First-principles data

Within DD-PBE0, a neutral vacancy on the Te sublattice (site 1 of 5) in MgCd<sub>5</sub>SeTe<sub>5</sub> in Pm, no. 6 (24-atom cell) is found to have a computed widest gap near the Fermi level of 1.688 eV and a computed gap between filled and empty levels of 1.688 eV.
Si substituting for As in NaH4AsO5 in P21/m (1 in 4) was studied in DD-RSH-CAM (remark: doubtful), where its computed widest gap near the Fermi level equals 7.336 eV.
Sb incorporated on the As sublattice (site 3 of 7) in In<sub>4</sub>GaAl<sub>2</sub>As<sub>7</sub> in Cm, no. 8 (1 in 21) was studied in HSE06, where its computed widest gap near the Fermi level equals 1.025 eV and its computed gap between filled and empty levels equals 1.025 eV.
Cs<sub>2</sub>CaCd<sub>2</sub>Te<sub>4</sub> in P-1, no. 2 was studied in HSE06, where its computed widest gap near the Fermi level equals 2.363 eV and its computed gap between filled and empty levels equals 2.363 eV.
Within PBEsol, neutral Se on the S site (site 1 of 4) in MgZn<sub>5</sub>S<sub>4</sub>Se<sub>2</sub> in P3m1, no. 156 (36-atom cell) is found to have a computed widest gap near the Fermi level of 1.582 eV and a computed gap between filled and empty levels of 1.582 eV.
Within MS-B86bl, As incorporated on the O sublattice (5-fold site) in BaAl<sub>2</sub>O<sub>4</sub> in P6<sub>3</sub>22, no. 182 (12.5% As) is found to have a computed widest gap near the Fermi level of 2.505 eV and a computed gap between filled and empty levels of 0.655 eV. Experimentally, BaAl2O4 (P63) has an optical gap of 6.5 eV (roughly, at 10 K, by ultraviolet excitation spectroscopy, on a powder).
Au substituting for Cd in chalcopyrite CdSiAs2 in I-42d (1 in 10) was studied in WC, where its computed widest gap near the Fermi level equals 0.285 eV and its computed gap between filled and empty levels equals 0.000 eV. As measured, undoped CdSiAs2 (I-42d) has a band gap of 1.6 eV.
Within HSE06, TiGeO4 in Pmc21 is found to have a computed widest gap near the Fermi level of 4.498 eV and a computed gap between filled and empty levels of 4.498 eV.
Fe substituting for Mn in Sc2MnS4 in C2/m (1 in 4) was studied in LC-ωPBE, where its computed widest gap near the Fermi level equals 6.702 eV, its computed gap between filled and empty levels equals 6.702 eV, its net spin moment of the cell equals 1 μB and its largest spin moment on one atom equals 4.555 μB.
Sb substituting for Te in Ba6S5Te in C2/m (1 in 4) was studied in HSE06, where its computed widest gap near the Fermi level equals 1.074 eV, its computed gap between filled and empty levels equals 1.030 eV, its net spin moment of the cell equals 1 μB and its largest spin moment on one atom equals 0.599 μB.
PbTiO<sub>3</sub> in P2<sub>1</sub>/m, no. 11 was studied in HSE06, where its computed widest gap near the Fermi level equals 4.192 eV and its computed gap between filled and empty levels equals 4.192 eV.
A neutral In vacancy in Li2InAlSe4 in I-42m (40-atom cell) was studied in DD-RSH-CAM (remark: doubtful), where its computed widest gap near the Fermi level equals 1.660 eV.
Ag4BC23F20 in Imm2 was studied in HSE06+D3(BJ), where its computed widest gap near the Fermi level equals 2.352 eV, its computed gap between filled and empty levels equals 1.254 eV and its largest spin moment on one atom equals 0.140 μB.
Within HSEsol, As incorporated on the Sb sublattice in Ga<sub>4</sub>SnSb<sub>2</sub>Se in I-42m, no. 121 (1 in 10) is found to have a computed widest gap near the Fermi level of 0.852 eV and a computed gap between filled and empty levels of 0.852 eV.
Within r²SCAN, neutral Cu in an interstitial position in CsCaMnCl<sub>6</sub> in C2, no. 5 (27-atom cell) (remark: doubtful: the moment doesn't fit the electron count, so bands are partly filled on this k-mesh) is found to have a computed widest gap near the Fermi level of 1.611 eV and a computed gap between filled and empty levels of 0.000 eV.
Within HISS, S incorporated on the O sublattice (next to 2 Ge and 1 Si) in GeSiO<sub>4</sub> in Cmmm, no. 65 (1 in 32) is found to have a computed widest gap near the Fermi level of 5.321 eV and a computed gap between filled and empty levels of 5.321 eV.
Within rVV10, CuH<sub>6</sub>N<sub>2</sub>Br in C2/c, no. 15 is found to have a computed widest gap near the Fermi level of 1.958 eV and a computed gap between filled and empty levels of 1.958 eV.
Within evGW0@r2SCAN, O incorporated on the F sublattice in rutile MgF<sub>2</sub> (12.5% O) is found to have a computed widest gap near the Fermi level of 7.322 eV and a computed gap between filled and empty levels of 7.322 eV. In the lab, undoped MgF2 (P42/mnm) shows a band gap of 12.4 eV (reflectance).
InGaZnO<sub>4</sub> in R3m, no. 160 was studied in TPSSh, where its computed widest gap near the Fermi level equals 2.322 eV and its computed gap between filled and empty levels equals 2.322 eV. In the lab, InGaZnO4 (R-3m) shows a band gap of 3.27 eV (powder, optical gap).
Within r²SCAN, W substituting for Ag (site 2 of 2) in Ag3AsS4 in Pmn21 (1 in 12) is found to have a computed widest gap near the Fermi level of 0.818 eV and a computed gap between filled and empty levels of 0.000 eV.
A neutral Si vacancy (site 2 of 3) in Mg3GeSi4N8 in C2 (32-atom cell) was studied in B1WC, where its computed widest gap near the Fermi level equals 1.457 eV and its computed gap between filled and empty levels equals 1.457 eV.
Within r2SCAN+D3(BJ)-ATM, Se substituting for P in Ga3Al3N4P2 in P-4m2 (1 in 8) (remark: doubtful) is found to have a computed widest gap near the Fermi level of 0.637 eV.
H<sub>4</sub>MnPO<sub>5</sub>F in P-1, no. 2 was studied in HSE06, where its computed widest gap near the Fermi level equals 5.098 eV, its computed gap between filled and empty levels equals 5.098 eV and its largest spin moment on one atom equals 4.460 μB.
Within GW (G₀W₀@r2SCAN), vanadium incorporated on the Zr sublattice in Zr<sub>2</sub>N<sub>2</sub>O in Immm, no. 71 (under +3% of biaxial strain in the (100) plane (on the ordered crystal's own axes), 25% V) (remark: doubtful) is found to have a computed widest gap near the Fermi level of 1.397 eV.
A neutral vacancy on the Zn sublattice (site 3 of 7) in MgZn<sub>7</sub>S<sub>5</sub>Se<sub>3</sub> in P3m1, no. 156 (48-atom cell) was studied in LDA, where its computed widest gap near the Fermi level equals 1.451 eV and its computed gap between filled and empty levels equals 0.000 eV.
Within PBEsol, Mn incorporated on the Li sublattice in lithium niobite (LiNbO<sub>2</sub>) (5.56% Mn) is found to have a computed widest gap near the Fermi level of 1.403 eV and a computed gap between filled and empty levels of 0.000 eV.
Within r²SCAN, V substituting for Cr in Mg2InCr3S8 in R-3m (1 in 6) (remark: not the ground state; doubtful) is found to have a computed widest gap near the Fermi level of 0.604 eV and a computed gap between filled and empty levels of 0.604 eV.
Within LDA, Cd6SSe2Te3 in Pmm2 is found to have a computed widest gap near the Fermi level of 0.228 eV and a computed gap between filled and empty levels of 0.228 eV.
H incorporated on the O sublattice (next to 1 Ni and 2 W) in wolframite NiWO<sub>4</sub> (6.25% H) was studied in HSE06 (remark: not the ground state), where its computed widest gap near the Fermi level equals 2.592 eV, its computed gap between filled and empty levels equals 0.627 eV, its net spin moment of the cell equals 7 μB and its largest spin moment on one atom equals 1.725 μB. As measured, NiWO4 (P2/c) has an optical gap of 3.0 eV (from a Tauc plot that assumes an indirect gap, at room temperature, by optical absorption, on a platelet of compacted powder).
Within optB88-vdW, 2H-SnS<sub>2</sub> is found to have a computed widest gap near the Fermi level of 1.393 eV and a computed gap between filled and empty levels of 1.393 eV. Measurements on it find a band gap of 2.3 eV (hexagonal).
Within HSE06, La<sub>3</sub>AlO<sub>6</sub> in Cmc2<sub>1</sub>, no. 36 is found to have a computed widest gap near the Fermi level of 5.841 eV and a computed gap between filled and empty levels of 5.841 eV.
Within LDA, Mg<sub>2</sub>HgZnS<sub>4</sub> in R3m, no. 160 is found to have a computed widest gap near the Fermi level of 1.044 eV and a computed gap between filled and empty levels of 1.044 eV.